First-principles data

r2SCAN predicts that Zn3SeTe2 [C222] (+1.5% biaxial strain in the (001) plane, other dimensions held) has a mean electron mass of 0.08 m_e.
PET-MAD-S 1.6 (machine-learned potential) gives CoPt3Al12 [P4/mmm] ((001)-plane biaxial strain: -0.75%) an energy relative to the unstrained cell of 1.225 meV/atom and a mean in-plane stress, positive in tension of -1.865 GPa.
r2SCAN predicts that Al5Ga3N8 [C222] (uniaxial strain ε = -1.5% along [100]) has a volume of 8.6 Å³/atom.
LDA predicts that Be5Fe [F-43m] (no spin) (remark: doubtful: it includes the strain energy of another functional's geometry) has an energy relative to the ferromagnetic start of 38.18 meV per Fe atom.
SOGGA11 gives Y2S2Se [C2/m] an energy relative to the Immm order of 23.79 meV/atom.
PET-MAD-S 1.6 (machine-learned potential) predicts that Ag3SbTe4 [C2/m] (remark: without LO-TO splitting) has a top optical phonon of 160 cm-1.
optB88-vdW gives YAgSSe [P21] (P = 2 GPa) a mean electron mass of 0.43 m_e.
In experiments on Cu2CdSiS4 (orthorhombic, Pmn21) at ambient pressure, the band gap is 2.45 eV. HSE12 predicts that Cu2CdSiS4 [Pmn21] (at 5 GPa) has a calculated band gap of 2.98 eV.
SevenNet-0 (machine-learned potential) predicts that Ag7Cu [Fm-3m] has a shear modulus (Hill average) of 16.77 GPa, a Young's modulus (Hill average) of 47.47 GPa, an elastic constant C11 of 107.9 GPa, an elastic constant C12 of 85.89 GPa, an elastic constant C44 of 22.27 GPa and a Poisson's ratio (Hill average) of 0.415.
r²SCAN+rVV10 gives La4InGa3O12 [P-1] a volume of 12.3 Å³/atom.
r2SCAN predicts that Cu2HgPbS2Te2 [Fmm2] has a density of 6.684 g/cm³, a mean distance to the nearest neighbour of 2.465 Å, a lattice constant a of 8.353 Å, a lattice constant b of 8.484 Å, a lattice constant c of 11.98 Å and a mean distance from the Pb site to its 4 nearest neighbours of 2.779 Å.
SOGGA11 gives C14H22CuN4 [P-1] (P = 1 GPa) a largest spin moment on one atom of 0.563 μB.
Measurements on TiSe2 (P-3m1) find a refractive index of 5.92. PBEsol predicts that TiSe2 (titanium diselenide) [Pbcn] has a reflectance at 589 nm of 49.77 %, a refractive index at 589 nm of 2.853, an extinction coefficient at 589 nm of 2.806, a refractive index at 193 nm of 1.197 and an extinction coefficient at 193 nm of 1.350.
In experiments on Al2Se3 (Cc), the volume is 24.63 Å³/atom (diffraction). MACE-MPA-0 (machine-learned potential) gives Al2Se3 [I41md] a volume of 28.4 Å³/atom.
r2SCAN gives Sc5Co4Ga [P4/mmm] (uniaxial strain ε = +2.4% along [100]) a density of states within about 0.2 eV of the Fermi level of 0.385 states/eV per atom, a spin polarisation near the Fermi level of 17.47 % and a largest spin moment on one atom of 1.189 μB.
GW (G0W0@r²SCAN) gives Ge2SiN4 [I-42d] (-1% uniaxial strain along [001]) a calculated band gap of 4.56 eV.
LDA predicts that NbO2 (niobium dioxide) [C2/m] has a density of states within about 0.4 eV of the Fermi level of 0.297 states/eV per atom.
HSE06 predicts that TaRuCuPt [Pmmm] has a calculated band gap of 0.00 eV.
rSCAN gives CsNaTeSe [P3m1] a volume of 40.6 Å³/atom.
HSE06 predicts that Mg14Si5O24 [Pbam] ((001)-plane biaxial strain: +2%) has a calculated smallest direct gap of 6.448 eV, an energy relative to the unstrained cell of 8.101 meV/atom and a mean in-plane stress, positive in tension of 6.458 GPa.
HSE06 predicts that NiAg [Pmma] has a density of states within about 0.2 eV of the Fermi level of 0.290 states/eV per atom, a spin polarisation near the Fermi level of -14.47 % and a largest spin moment on one atom of 0.965 μB.
N12 predicts that La2GaTe [Cmcm] has a volume of 30.2 Å³/atom.
PBEsol gives Ni5CuIn9 [P31m] a density of states within about 0.4 eV of the Fermi level of 0.302 states/eV per atom, a shear modulus (Hill average) of 53.38 GPa, a Young's modulus (Hill average) of 137.3 GPa, an elastic constant C11 of 168.7 GPa, an elastic constant C12 of 86.33 GPa and an elastic constant C13 of 59.65 GPa.
PBEsol predicts that Pd2CoNiGe2 [P-4m2] has an energy of formation of -0.44 eV/atom.